First-principles data

PW91 predicts that N3 Nb1 Ta1 V1 [P3m1] (-1% uniaxial strain along [1-100]) has a density of states within about 0.2 eV of the Fermi level of 0.108 states/eV per atom.

PBE gives Ag3 Cd1 [P6_3/mmc] (+0.75% uniaxial strain along [0001]) a density of states within about 0.2 eV of the Fermi level of 0.228 states/eV per atom, an energy relative to the unstrained cell of 0.462 meV/atom and a uniaxial stress, positive in tension of 1.208 GPa.

PBEsol gives Al1 As2 Hf1 Tl1 [P-4m2] a density of states within about 0.2 eV of the Fermi level of 0.681 states/eV per atom.

r²SCAN predicts that Nb1 S4 W1 [P-6m2] has a density of states within about 0.2 eV of the Fermi level of 0.413 states/eV per atom.

r²SCAN predicts that C1 Si1 Sn2 [R3m] has a density of states within about 0.2 eV of the Fermi level of 0.410 states/eV per atom and a mean Fermi velocity of 7.302 10⁵ m/s.

r²SCAN predicts that Al1 Cu1 Ru1 [P3m1] (at 9 GPa) has a density of states within about 0.2 eV of the Fermi level of 0.674 states/eV per atom and a mean Fermi velocity of 3.177 10⁵ m/s.

PBEsol predicts that Ni [Fm-3m] has a density of states within about 0.2 eV of the Fermi level of 1.620 states/eV per atom, a mean Fermi velocity of 2.961 10⁵ m/s, a spin polarisation near the Fermi level of -79.58 % and a largest spin moment on one atom of 0.708 μB. In the lab, it shows an ordered moment of 0.62 μB (for Ni, neutron scattering).

AM05 gives O3-LiMoO2 a density of states within about 0.2 eV of the Fermi level of 0.251 states/eV per atom and a mean Fermi velocity of 6.709 10⁵ m/s.

PBEsol predicts that Mo3 Nb1 Ti2 [Cmmm] (+2.4% biaxial strain in the (001) plane) has a density of states within about 0.2 eV of the Fermi level of 0.999 states/eV per atom, an energy relative to the unstrained cell of 13.02 meV/atom and a mean in-plane stress, positive in tension of 5.793 GPa.

PBEsol predicts that Cd2 S1 Se1 [P4/mmm] (started as P4/mmm) (remark: doubtful) has a density of states within about 0.2 eV of the Fermi level of 0.128 states/eV per atom.

PBEsol predicts that L10 FeNi (+2% biaxial strain in the (001) plane, other dimensions held) has a density of states within about 0.2 eV of the Fermi level of 0.653 states/eV per atom, a mean Fermi velocity of 4.571 10⁵ m/s, a spin polarisation near the Fermi level of -45.26 %, a largest spin moment on one atom of 2.608 μB, an energy relative to the unstrained cell of 11.27 meV/atom and a mean in-plane stress, positive in tension of 8.301 GPa. Experimentally, unstrained FeNi (alloy, Fm-3m) has an ordered moment of 2.6 μB (for Fe, neutron diffuse scattering).

MS2 predicts that Ag1 Ni1 [R-3m] (+0.5% uniaxial strain along [0001]) (remark: doubtful) has a density of states within about 0.2 eV of the Fermi level of 1.001 states/eV per atom.

PBE gives Ge1 Mo1 Si5 W2 [Cm] (-3% uniaxial strain along [010], other dimensions held) a density of states within about 0.2 eV of the Fermi level of 0.105 states/eV per atom, an energy relative to the unstrained cell of 18.66 meV/atom and a uniaxial stress, positive in tension of -14.72 GPa.

r²SCAN predicts that Sn1 Th1 [Pm-3m] has a density of states within about 0.2 eV of the Fermi level of 1.621 states/eV per atom and a mean Fermi velocity of 3.643 10⁵ m/s.

r²SCAN gives Fe1 In1 O3 [Pm-3m] (on the lattice of LaFeO3) a density of states within about 0.2 eV of the Fermi level of 0.359 states/eV per atom, a spin polarisation near the Fermi level of -30.18 % and a largest spin moment on one atom of 3.623 μB.

LDA predicts that InBN2 [P-6m2] has a density of states within about 0.2 eV of the Fermi level of 0.102 states/eV per atom.